SbS2 (C2/m), -0.5% biaxial strain in the (001) plane
functional: SCAN+rVV10
energy difference ΔE with respect to the unstrained lattice: 0.465 meV atom⁻¹
average in-plane normal stress (+ tensile, − compressive): -0.542 GPa

RuNiSi2 (No. 99)
functional: BLYP
average volume per atom: 13 Å3/atom

ordered NiGa0.5Al0.5 (No. 123)
functional: LDA
formation energy: -0.6 eV atom⁻¹

ordered W0.75Mo0.25S0.5Se1.5 (No. 156)
functional: GFN1-xTB (tight binding)
remark: doubtful: it relaxed to a cell whose proportions differ from the given one's by over 8%; without LO-TO splitting
maximum zone-center phonon frequency (no LO-TO splitting): 436 1/cm

BeGaAlTe4 (I-4), +1.6% biaxial strain in the (001) plane
functional: HISS+SOC
average volume per atom: 29 Å3/atom

HfRhCuSn (F-43m)
functional: GGA-PBEsol
average volume per atom: 16 Å3/atom

Cd5SSeTe3 (R3m)
functional: PET-OMAD-S (machine-learned potential)
remark: without LO-TO splitting
maximum zone-center phonon frequency (no LO-TO splitting): 267 1/cm

LaLuO3 (No. 156), at 12 gigapascals
functional: HSE06@PBE
theoretical direct band gap: 6.500 eV
measured: LaLuO3 (Pnma): optical gap 5.6 eV (at an unstated temperature, on a single crystal)

Al3BP3N (Pmm2)
functional: HSE06
theoretical band gap: 1.1 eV

Sc5InN6 (No. 164)
functional: GGA-PBEsol
theoretical band gap: 0.3 eV

TiAsPO6F2 (No. 156)
functional: GGA-PBEsol
remark: doubtful
conduction-band effective mass: 1.11 mₑ

10H-SiC (No. 156), at 8 gigapascals
functional: GGA-PBEsol
average volume per atom: 10 Å3/atom
measured: SiC (P3m1) at ambient pressure: volume 10.34 Å³/atom (diffraction)

KGeP (P3m1)
functional: GGA-PBEsol
harmonic mean of the directional hole effective masses: 0.318 mₑ
G_VRH: 23.63 GPa
Young's modulus E in the Hill approximation: 58.92 GPa
elastic modulus C11: 88.60 GPa
elastic modulus C12: 20.84 GPa

Heusler NbRu2Al, uniaxial [001] strain of +0.8%
functional: SevenNet-0 (machine-learned potential)
wavenumber of the lowest-lying optical phonon at the Brillouin zone centre (negative if imaginary): 26.32 1/cm

ordered Cd0.4Zn0.6S0.4Te0.6 (No. 160), at 1 gigapascals
functional: HSE06
theoretical direct band gap: 0.956 eV

Cs2LiBiCl6 (No. 225)
functional: LDA
formation energy: -1.8 eV atom⁻¹

Sc2Al (No. 139)
functional: LDA
electronic DOS in a window of about ±0.2 eV centered on the Fermi energy: 0.929 states/eV per atom
Fermi velocity averaged over the Fermi surface: 2.546 10⁵ m/s

ordered Sc0.375In0.375Ga0.25N (No. 10), +2.4% biaxial strain parallel to (010)
functional: DD-r2SCANH
theoretical direct band gap: 2.410 eV

ordered Si0.75Ge0.25TeI (No. 1)
functional: sX-LDA
theoretical direct band gap: 1.048 eV

TaRu5Si4 (No. 123), biaxially strained by +1.5% in the (110) plane, cell otherwise fixed
functional: GGA-PBEsol
electronic DOS in a window of about ±0.2 eV centered on the Fermi energy: 0.393 states/eV per atom
average in-plane normal stress (+ tensile, − compressive): 8.477 GPa

cubic perovskite BaNbO3 (Pm-3m), at 5 GPa
functional: PET-OMAD-S (machine-learned potential)
average volume per atom: 13 Å3/atom
measured: BaNbO3 (Pm-3m) at ambient pressure: volume 13.18 Å³/atom (diffraction)

ordered In0.5Al0.25Ga0.25Te0.25Se0.75 (No. 8)
functional: r2SCANh
remark: doubtful: it includes the strain energy of another functional's geometry
alloy formation enthalpy from the Cm parent compounds In2AlGaSe4 and In2AlGaTe4: 9.850 meV atom⁻¹

scheelite-type BaWO4 (I41/a), -3% biaxial strain in the (001) plane, other dimensions held
functional: r²SCAN
energy difference ΔE with respect to the unstrained lattice: 16.48 meV atom⁻¹
average in-plane normal stress (+ tensile, − compressive): -5.669 GPa

ordered Ba0.5Sr0.25Ca0.25S (No. 10)
functional: GW (G0W0 from r2SCAN)
theoretical direct band gap: 3.814 eV

Ti6Ga2C (No. 123), uniaxial [001] strain of -1%
functional: PET-MAD-S 1.6 (machine-learned potential)
average volume per atom: 15 Å3/atom

TiAlSi (No. 189), at the lattice parameters of ScAlSi
functional: LDA
theoretical band gap: 0.0 eV

MnFeSi4 (P4/mmm)
functional: r²SCAN
theoretical band gap: 0.0 eV

ordered GeS0.5Se1.5 (No. 8), -3.6% biaxial strain parallel to (001)
functional: r2SCAN+D3(BJ)
average volume per atom: 27 Å3/atom

LaAgAlIn (No. 216)
functional: GGA-PBEsol
incompressibility: 67 GPa

SrZrP2O8 (C2/m)
functional: SevenNet-l3i5 (machine-learned potential)
wavenumber of the lowest-lying optical phonon at the Brillouin zone centre (negative if imaginary): -29.72 1/cm

Cs2Al2Se3S (Pm)
functional: rev-vdW-DF2
conduction-band effective mass: 0.32 mₑ

Al2NP (R3m)
functional: SevenNet-l3i5 (machine-learned potential)
wavenumber of the lowest-lying optical phonon at the Brillouin zone centre (negative if imaginary): 130.5 1/cm